Compound, Space group, Case, Functional, Remark, Result, lab value
Sn5ZnO6, Pmm2, +2% uniaxial strain along [010], GLLB-SC, -, electron band mass 0.42 m_e, -
antiperovskite Co4N, -, -, PET-OMat-S (machine-learned potential), -, VRH shear modulus G 99.38 GPa; Hill-averaged Young's modulus 258.0 GPa; c11 386.7 GPa; c12 125.8 GPa; c44 82.75 GPa; isotropic Poisson ratio (VRH) 0.298, -
Cd6S3SeTe2, P3m1, -, PET-OMAD-S (machine-learned potential), -, atomic volume 28.3 Å³ per atom, -
ordered Sn0.125Si0.875C, P3m1, -, GFN1-xTB (tight binding), -, electron band mass 0.75 m_e, -
MgGa2N2F2, F-43m, -, r2SCAN meta-GGA, -, formation energy -1.33 eV atom⁻¹, -
ScNbO4, P21/c, -, vdW-DF, doubtful: it includes the strain energy of another functional's geometry, formation energy -3.16 eV atom⁻¹, -
Sr2GaBiO6, Fm-3m, on the lattice of Sr2GaTaO6, PET-OMat-S (machine-learned potential), -, longitudinal acoustic velocity (polycrystalline average) 6.457 km/s; transverse sound velocity vt of the polycrystalline aggregate 3.542 km/s; Debye temperature from elastic constants 503.7 K, -
TiNbSi4, Amm2, -, DFT (PBE), -, lattice parameter a 3.595 Å; unit-cell parameter b 3.552 Å; unit cell dimension c 13.80 Å; density 4.771 g cm⁻³; mean nearest-neighbour distance 2.519 Å, -
ordered Sn0.5Si0.5O2, Cmmm, "+3% equibiaxial strain in (001), other strain components zero", DFT (PBEsol), without LO-TO splitting, top zone-centre optical mode 750 cm⁻¹, -
In4GaP3Sb2, R3m, -, PET-MAD-S 1.6 (machine-learned potential), -, atomic volume 28.1 Å³ per atom, -
TaRuRhAl, P4mm, on the lattice of TaRuCoAl, DFT (PBEsol), -, theoretical band gap 0.00 eV, -
K2CoI4, P21/m, (001) in-plane biaxial strain of +1.6%, DFT (PBEsol), -, longest center-to-vertex distance in the Co coordination polyhedron 2.544 Å; strain along the (001) plane normal -1.508 %, -
CaCdAsBr, P-6m2, -, DFT (PBE), -, bulk modulus B 34 GPa, -
PtPdNi2Ge4, Pm, shear strain of +1.5% between the [100] and [010] directions, revTPSS, -, N(E) within ~0.2 eV of EF 0.347 states/eV per atom, -
ordered Sn1.5Si1.5N4, R3, -, rev-vdW-DF2, doubtful: it includes the strain energy of another functional's geometry, formation energy -0.25 eV atom⁻¹, -
HfNbCN, P4/mmm, -, DFT (PBE), -, atomic volume 11.5 Å³ per atom, -
Cs2AgSbI6, P4/mmm, "+3.6% biaxial strain in the (100) plane, other dimensions held", WC, -, theoretical band gap 0.00 eV, -
wurtzite CdS, P63mc, -, PET-OMAD-S (machine-learned potential), without LO-TO splitting, top zone-centre optical mode 294 cm⁻¹, "CdS (F-43m): highest zone-centre phonon = 246 cm⁻¹ (film, 4.1 nm, 100 K, in situ resonant Raman)"
AlBAs2, R3m, on the lattice of AlBP2, HSE06 hybrid DFT, -, theoretical band gap 0.78 eV, -
ordered InTe0.5Se0.5, P-6m2, (0001) in-plane biaxial strain of +1.5%, DFT-LDA, -, E_strain 3.057 meV atom⁻¹; mean biaxial stress (tension positive) 1.032 GPa, -
cubic perovskite PbTiO3, -, Pmmm prior to relaxation, DFT (PBE), -, VRH shear modulus G 91.02 GPa; Hill-averaged Young's modulus 232.2 GPa; ΔE relative to P4mm 41.08 meV atom⁻¹; isotropic Poisson ratio (VRH) 0.276; longitudinal acoustic velocity (polycrystalline average) 6.042 km/s, "PbTiO3 (P4mm): Young's modulus = 81 GPa (298 K); PbTiO3 (phase not stated): Poisson's ratio = 0.2 (approximate, ceramic with PbTiO3 main phase)"
Ag2Cl3, R-3c, with the lattice vectors of Ag2Br3, DFT (PBEsol), -, N(E) within ~0.2 eV of EF 1.246 states/eV per atom, -
Sc2InAlN4, R3m, "+1.5% equibiaxial strain in (0001), other strain components zero", DFT (PBEsol), -, hole effective mass (harmonic mean over directions) 0.603 m_e; E_strain 7.591 meV atom⁻¹; mean biaxial stress (tension positive) 7.537 GPa, -
ordered Si0.125Ge0.875, P-43m, -, DFT-LDA, -, isotropic Poisson ratio (VRH) 0.201; empirically predicted hardness HV 8.690 GPa; longitudinal acoustic velocity (polycrystalline average) 5.447 km/s; transverse sound velocity vt of the polycrystalline aggregate 3.333 km/s; Debye temperature from elastic constants 394.0 K, -